Simulation summary

PBEsol predicts that InAlGa2AsPSb2 (Cm) has a formation energy from the elements of -0.19 eV/atom.
B3LYP predicts that the (010) facet of monoclinic Cu₂GeS₃ (Cc) (film 11.3 angstroms in thickness) has a calculated minimum direct band gap of 1.611 eV. Experimentally, bulk Cu2GeS3 (Cc) has a band gap of 1.65 eV (powder, 295 K, quantum-efficiency edge).
LDA gives clinopyroxene MgGeO3 (C2/c) (remark: doubtful: it includes the strain energy of another functional's geometry) a formation energy from the elements of -2.47 eV/atom. Measurements on MgGeO3 (phase not stated) find a formation enthalpy of -1208.3 kJ/mol (298 K).
PBEsol predicts that Ag2AlF5 (P4/mmm) has a ρ_calc of 5.095 g/cc, an average nearest-neighbor distance of 2.015 Å, a lattice constant a of 5.534 Å, a unit-cell parameter c of 3.594 Å and a mean bond length at the Ag site for 10-fold coordination of 2.682 Å.
r²SCAN+rVV10 gives a neutral molybdenum antisite on the tungsten site (site 1 of 2) in trigonal MoSe₂Te₂W (P3m1) (36 atoms per supercell, pure elements as reference) a formation energy of -0.58 eV.
PET-MAD-S 1.6+D3(BJ) (machine-learned potential) predicts that a sheet of ZrSSe (P3m1) (3 layers) has a cleaving energy of 0.35 J/m².
SevenNet-l3i5 (machine-learned potential) predicts that Mo substituting for Nb in HfNbCN (R3m) (1 in 7) has a substitutional energy of 1.58 eV.
PBEsol gives orthorhombic N₆Sc₅Y (Cmmm) a V/N of 11.7 Å³ per atom.
PBE gives the (001) facet of tetragonal MoW₂ (I4/mmm) (film 14.2 angstroms in thickness) a D(E) averaged from about 0.2 eV below to about 0.2 eV above E_F of 0.828 states/eV per atom.
PBEsol gives the (111) facet of L12-ordered Fe₃Pt (film 8.5 angstroms in thickness) a surface energy γ of 2.25 J/m².
PBE gives the (100) facet of orthorhombic NiSb₂ (Pnnm) (film 5.2 angstroms in thickness) a surface energy γ of 1.08 J/m².
PBEsol gives monoclinic Al₂Ga₄N₃P₃ (Pm) a formation energy from the elements of -0.45 eV/atom.
MACE-MPA-0 (machine-learned potential) predicts that a cadmium-for-indium substitution in tetragonal InN₃Y₂ (I4/mmm) (1-in-5 replacement) has a substitutional energy of 0.65 eV.
PBEsol predicts that a film with its surfaces parallel to the (110) planes of FePt (around 11 Å thick, {100} surface in the parent cubic setting) has a net spin moment of 1.64 μB/atom.
rev-vdW-DF2 predicts that an atomically thin sheet of orthorhombic ClCrO (Pmmn) (2 ML) has an average nearest-neighbor distance of 2.091 Å, a thickness t measured between outermost atomic centres of 12.86 Å and an average spacing between neighboring layers of 7.774 Å.
PBE predicts that the (001) facet of orthorhombic GeMoSi (Cmcm) (film 11.6 angstroms in thickness) has a D(E) averaged from about 0.2 eV below to about 0.2 eV above E_F of 0.572 states/eV per atom.
PBEsol predicts that a neutral vacant arsenic site in orthorhombic AsPRu (Pmn2₁) (supercell of 24 atoms) has a calculated width of the largest electronic gap close to E_F of 0.235 eV and a calculated HOMO-LUMO energy gap ΔE_HL of 0.000 eV. Experiment gives undoped AsPRu (phase not stated) an optical gap of 0.8 eV (298 K, approximate, sintered powder, diffuse reflectance).
revPBE+D3(BJ) gives rhombohedral KO₁₂P₃Sn₄ (R3c) (remark: doubtful: it includes the strain energy of another functional's geometry) a formation energy from the elements of -1.83 eV/atom.
r²SCAN+D3(BJ) predicts that an atomically thin sheet of trigonal SSnTe (P3m1) (4 ML) has a work function Φ of 5.03 eV.
r2SCAN predicts that the (101̄0) facet of wurtzite CSn (H-passivated thin film, t = 15.4 Å) has an E_vac − E_VBM of 4.59 eV.
MACE-MPA-0+D3(BJ) (machine-learned potential) gives rhombohedral BrClHf₂N₂ (R3m) a polycrystalline shear modulus in the Voigt-Reuss-Hill approximation of 24.68 GPa, a Hill-averaged Young's modulus of 64.15 GPa, an elastic stiffness constant C11 of 172.0 GPa, an elastic stiffness constant C12 of 91.33 GPa, an elastic stiffness constant C13 of 16.93 GPa and an elastic stiffness constant C33 of 39.99 GPa.
r2SCAN predicts that the (010) facet of monoclinic N₂ScY (C2/m) (film 8.3 angstroms in thickness) has a surface energy γ of 2.57 J/m².
MACE-MPA-0+D3(BJ) (machine-learned potential) predicts that tetragonal Al₂Bi₂KLiO₁₂Ta₂ (I4mm) (remark: doubtful: the cell and its end members may not have kept one structure) has an E_mix (ref. KBiAlTaO₆ and LiBiAlTaO₆, both P4mm) of -0.772 meV atom⁻¹.
PET-MAD-S 1.6 (machine-learned potential) predicts that Sb substituting for Sn in TiSn3S8 (R-3m) (1 in 12) has a substitutional energy of 0.72 eV.